Simulation summary

the VGaI2Cl(010) surface (Cmcm, #63) (against: Si) was studied in r2SCAN+rVV10, where its ionisation energy I at the semilocal level equals 4.47 eV and its EA (semi-local DFT) equals 3.02 eV.

As measured, SiO2 (phase not stated) has a mean surface energy of 0.307 J/m² (silica). Within r2SCAN, the SiO2(001) surface (P212121, #19) is found to have a surface energy of 2.10 J/m^2.

Lu8O11 (Cc, #9) was studied in HSE06, where its theoretical band gap Eg equals 2.06 eV.

MgS2 (Pa-3, #205) was studied in HSE06, where its average volume per atom equals 18.9 A^3/atom.

The (130) surface of CrB-type ZrAl (Cmcm) was studied in r2SCAN, where its surface energy equals 1.90 J/m^2.

Sn3Pt7 (C2/m, #12) was studied in r2SCAN, where its incompressibility equals 175 GPa.

The (011) surface of Ba4Nd2Cu5TaO14 (Pmm2) was studied in r2SCAN, where its surface energy equals 1.04 J/m^2.

Experimentally, Ni0.75Pd0.25 (alloy, Fm-3m) has a saturation moment per atom of 0.59 μB. Ni3Pd (P4/nmm) was studied in r2SCAN, where its max. atomic moment equals 0.88 Bohr magnetons, its spontaneous magnetization equals 0.62 T, its unsigned degree of spin polarisation at EF equals 74 % and its energy change from FM to the most stable non-FM ordering equals 4 meV per magnetic atom.

Within r2SCAN+rVV10, NbRaO3 (Pm-3m, #221) is found to have a ρ of 8.64 g/cm3, an energy above the convex hull of competing phases of -24 meV/atom, a cohesion energy of 6.49 eV/atom and an electronic density of states at the Fermi level N(EF) of 0.25 per eV per atom.

Ni16MnSi7O32 (P-42m) was studied in r2SCAN+U, where its modulus of elasticity in shear equals 100 GPa and its elastic modulus (E) equals 261 GPa.

Within r2SCAN, CaC4 (Cmcm) is found to have a ρ of 2.47 g/cm3, an energy above the convex hull of competing phases of 175 meV/atom, a cohesion energy of 6.47 eV/atom and an electronic density of states at the Fermi level N(EF) of 0.09 per eV per atom.

Within r2SCAN+rVV10, HfTe2 (R-3m, #166) is found to have a net magnetization of 0.00 μ_B/atom.

Within r2SCAN+rVV10, MgBe4Se2S3 (C2) is found to have a net magnetization of 0.00 μ_B/atom.

AlIn7As8 (F-43m, #216) was studied in r2SCAN+rVV10, where its enthalpy of formation equals -0.38 eV/atom.

Within HSE06, Lu3GeV7WO24 (P1, #1) is found to have an energy above the convex hull of competing phases of 73 meV/atom.

MoHg24Mg7NSe31 (R3m, #160) was studied in r2SCAN+rVV10, where its ρ equals 7.03 g/cm3, its energy above the convex hull of competing phases equals 96 meV/atom, its cohesion energy equals 2.40 eV/atom and its electronic density of states at the Fermi level N(EF) equals 0.05 per eV per atom.